| formula | space group | experiment | functional | remark | volume [Å³/atom] |
|---|---|---|---|---|---|
| UAs$_{2}$ | P4/nmm, No. 129 | volume 21.15 Å³/atom (diffraction) | r²SCANh | - | 22.3 |
| FePS$_{3}$ | C2/m, No. 12 | volume 19.73 Å³/atom (diffraction) | BLYP | it relaxed far from the starting structure | 36.4 |